Calculated properties

compound; symmetry; system; theory; remark; volume per atom [Å³/atom]; measured
Ru7Cu; P4/mmm; -; GFN1-xTB (tight binding); doubtful: it relaxed to a cell whose proportions differ from the given one's by over 8%; 15; -
hexagonal Ni6BSn2; P-62m, hexagonal; -; r²SCAN; -; 12; -
orthorhombic CdS; Cmc2_1, orthorhombic; -; PBE; -; 26; CdS (F-43m): volume 24.81 Å³/atom (diffraction)
Hg4S3Te; I-42m; -; r²SCAN; -; 28; -
trigonal CoPd; P-3m1, trigonal; -; EAM (force field); -; 13; -
cubic VRuSi; F-43m, cubic; -; PBE; -; 16; -
trigonal FeAg3InAl5; P3m1, trigonal; -; PBE; -; 18; -
In4Se3S; Cm; -1.5% biaxial strain in the (100) plane; PBE+D3(BJ); -; 28; -
monoclinic NaBO2; P2_1/c, monoclinic; -; SevenNet-l3i5 (machine-learned potential); -; 14; NaBO2 (R-3c): volume 11.08 Å³/atom (diffraction)
trigonal ordered GaTe0.25Se0.5S0.25; P3m1, trigonal; -1% uniaxial deformation along [11-20]; PBE+D3(BJ); -; 25; -
Sn6SSe2Te3; C2/m; +1% biaxial strain in the (001) plane; PBEsol; -; 28; -
monoclinic CoPd2Au2Cu; Pm, monoclinic; biaxially strained by +1% in the (001) plane; PET-OMat-S (machine-learned potential); -; 15; -
orthorhombic Ag3CuCo2Sn2; Amm2, orthorhombic; +1.5% uniaxial deformation along [100]; PBEsol; -; 16; -
trigonal Hf2Zr2SnS10; P-3m1, trigonal; biaxially strained by +0.75% in the (0001) plane; PET-OMAD-S+D3(BJ) (machine-learned potential); -; 21; -
tetragonal CdSbBiS; P4/nmm, tetragonal; under an applied pressure of 3 GPa; LDA; -; 23; -
monoclinic ordered GaAs0.25Sb0.75; Cm, monoclinic; under an applied pressure of 0.5 GPa; r²SCAN; -; 27; -